crystal	symmetry	case	method	remark	result	expt.
GeTiO4	P63mc	-	PBEsol	-	energy per atom referenced to the P-6m2 atomic arrangement -13.02 meV atom⁻¹	-
GeOHCl	Pmm2	-	MS2	-	atomic volume 15.1 A^3/atom	-
Nb₂CrMnP₂	Pmn2₁	+1.5% shear strain between [100] and [010]	PBEsol	-	average nearest-neighbor distance 2.375 Å; shortest Mn–neighbor distance in the first coordination shell 2.285 Å; distance from manganese to the furthest atom in its first coordination sphere 2.927 Å	-
Zr₂CrCN₂	P-3m1	-	PET-OMat-S (machine-learned potential)	-	lowest q = 0 optical phonon frequency ν_opt (minus sign if imaginary) 149.6 cm-1	-
VMoSe₄	-	isolated sheet	PBEsol	doubtful	work function Φ 5.48 eV	-
beta-sodium disulfide	-	-3% biaxial strain in the (11-20) plane	PBE	-	electron effective mass 0.60 m_0	-
W3Ag	P2/m	+1% biaxial strain in the (010) plane	PBEsol	-	calculated Eg 0.00 eV	-
RuCoNi	I4mm	on the lattice of FeCoNi	LDA	-	electronic density of states at the Fermi level N(EF) 1.672 states/eV per atom; average Fermi velocity 2.796 10⁵ m/s; largest on-site spin moment 0.002 μ_B	-
Ag₂In	Pmm2	+1.2% biaxial strain in the (100) plane	PET-OMAD-S (machine-learned potential)	-	strain energy 1.629 meV atom⁻¹; average in-plane stress (tensile positive) 1.110 GPa	-
CuAu-ordered GaAlAs₂	-	-	PET-MAD-S 1.6 (machine-learned potential)	-	atomic volume 22.9 A^3/atom	-
Zn₆SSe₅	Cm	-	optB88-vdW	-	atomic volume 23.4 A^3/atom	-
CuMnSb	I-4m2	-2% uniaxial strain along [001]	PBEsol	-	net magnetization 0.00 μB/atom	-
1T-tin diselenide	-	+0.75% uniaxial strain along [11-20]	GW (G0W0 from PBE)	-	calculated Eg 0.66 eV	unstrained SnSe2 (P-3m1): band gap 1.0 eV
Cr₃Hf₂ZrN₆	Amm2	-	PBEsol	-	distance from chromium to the furthest atom in its first coordination sphere 2.221 Å	-
δ-Ni2Al3	P-3m1	-	vdW-DF-cx	-	DOS near EF (about ±0.2 eV) 0.258 states/eV per atom	-
C3Si5	R3m	-	GFN1-xTB (tight binding)	-	atomic volume 13.7 A^3/atom	-
L10 FePt	P4/mmm	-0.8% biaxial strain in the (001) plane	LDA	-	DOS near EF (about ±0.2 eV) 0.699 states/eV per atom; average Fermi velocity 4.714 10⁵ m/s; spin polarization P close to the Fermi level -33.22 %; largest on-site spin moment 2.829 μ_B	FePt (P4/mmm): ordered moment 2.8 μB (for Fe, by neutron diffraction, on a bulk sample)
SnSiC₂	R3m	-	PBEsol+D3	-	lowest q = 0 optical phonon frequency ν_opt (minus sign if imaginary) 170.1 cm-1	-
magnesium hafnate	Cmce	-	MACE-MPA-0 (machine-learned potential)	-	atomic volume 12.4 A^3/atom	-
β-germanium nitride	P6₃/m	-	MS2	doubtful: it includes the strain energy of another functional's geometry	E_f -0.07 eV per atom	Ge3N4 (phase not stated): formation enthalpy -65.3 kJ/mol (298 K)
gallium antimonide	R-3m	at 2 GPa	PBEsol	-	DOS near EF (about ±0.2 eV) 0.502 states/eV per atom; average Fermi velocity 13.30 10⁵ m/s	-
WTiS₄	Imma	at 15 GPa	PBEsol	-	DOS near EF (about ±0.4 eV) 0.440 states/eV per atom	-
HfZr₂WN₄	P3m1	at 4.5 GPa	PBE	-	atomic volume 11.3 A^3/atom	-
GaAlPSb	R3m	-3% biaxial strain in the (10-10) plane	PET-OMat-S (machine-learned potential)	without LO-TO splitting	highest Γ-point phonon frequency 390 cm-1	-